First-principles data

* Zn₃SeTe₂ in Pmm2: GGA-PBEsol (remark: without LO-TO splitting) ω_max(Γ) 217 1/cm
* KTe in P63/mmc: HSE atomic volume 42.8 A^3/atom [measured: volume 42.70 Å³/atom (diffraction)]
* PbGeTeO₆ in P312: LDA average high-frequency dielectric constant 4.421, directionally averaged long-wavelength refractive index 2.103, birefringence Δn (n_e − n_o) -0.003
* germanium selenide in Cmcm, with the lattice vectors of GeTe: vdW-DF-C09 (remark: doubtful: it relaxed to a cell whose proportions differ from the given one's by over 8%; without LO-TO splitting) ω_max(Γ) 260 1/cm [measured: unstrained GeSe (gamma, hexagonal layered, P63mc): highest zone-centre phonon 269 cm⁻¹ (Raman spectroscopy)]
* CrCuSrAs₂ in F222: GGA-PBEsol mean density of states in a window of roughly ±0.4 eV centred on E_F 0.468 states/eV per atom, spin polarisation of the electronic states near the Fermi level 72.39 %, highest Γ-point phonon frequency of the simulation cell 267.6 1/cm, largest on-site spin moment 2.741 μB
* ZrCo₂Ge₂ in I4/mmm: GGA-PBEsol bulk modulus K 179 GPa
* PbNbO3 in Pm-3m: LDA (remark: without LO-TO splitting) ω_max(Γ) 592 1/cm
* InRuMg in Pmmm: GGA-PBEsol lowest zone-center optical phonon frequency (negative if imaginary) 123.0 1/cm
* OsN2 in Pnnm: HSEsol lowest zone-center optical phonon frequency (negative if imaginary) 183.6 1/cm
* Cd2Zn3S3Se2 in R3m: r²SCAN calculated lowest direct bandgap 1.182 eV
* WHf₂Se₂Te₄ in P3m1: r2SCAN+rVV10 (remark: doubtful: two programs disagree under rVV10) unit-cell parameter c 19.89 Å
* GaAgRhCa₂ in Imm2: AM05 (remark: doubtful: it includes the strain energy of another functional's geometry) heat of formation -0.45 eV atom⁻¹
* Ga7AlAs7Sb in R3m: GGA-PBEsol (remark: without LO-TO splitting) ω_max(Γ) 366 1/cm
* InAlPSb in R3m: r2SCAN0 calculated E_g 1.17 eV
* CdLiRbTe₂ in I4̄m2: GGA-PBEsol elastic stiffness constant C13 11.17 GPa, elastic stiffness constant C33 33.02 GPa, elastic stiffness constant C44 7.36 GPa, Hill-averaged Poisson ratio 0.280, v_L (polycrystal) 2.658 km/s, v_t (polycrystal) 1.470 km/s
* Mg₂OS in Pmmn, at 4 GPa: HSE06+BSE BSE refractive index at 589 nm 2.279
* PbN3Cl in P21/m, +2.4% uniaxial strain along [001]: r²SCAN atomic volume 17.3 A^3/atom
* TiSiC₂ in P3m1, at 6 GPa: GGA-PBEsol (remark: without LO-TO splitting) ω_max(Γ) 750 1/cm
* SnCdAu₂SeTe₃ in Cm: GGA-PBEsol (remark: without LO-TO splitting) ω_max(Γ) 189 1/cm
* Na₂CsSbSe₄ in I4̄2m: PET-OMat-S (machine-learned potential) elastic stiffness constant C44 4.89 GPa, Hill-averaged Poisson ratio 0.335, v_L (polycrystal) 2.551 km/s, v_t (polycrystal) 1.271 km/s, Debye temperature Θ_D from the average sound velocity 129.4 K
* AlAuSe₂ in P4₂/m: PET-OMAD-S (machine-learned potential) elastic stiffness constant C11 19.77 GPa, elastic stiffness constant C12 11.69 GPa, elastic stiffness constant C13 6.92 GPa, elastic stiffness constant C33 53.45 GPa, elastic stiffness constant C44 -0.33 GPa
* Mo₂WSTe₄Se in Cm: r2SCAN+rVV10 ρ_calc 7.648 g/cc, mean nearest-neighbour (NN) spacing 2.572 Å, cell parameter a 17.78 Å, cell length b 3.436 Å, unit-cell parameter c 7.344 Å, β (conventional cell) 105.1 °
* aluminum arsenate in P3₁21: r²SCAN heat of formation -2.18 eV atom⁻¹ [measured: formation enthalpy -1431.1 kJ/mol (298.15 K)]
* BiScAs₂Se₄Te₂ in Cm: LDA average electron effective mass 0.22 m_0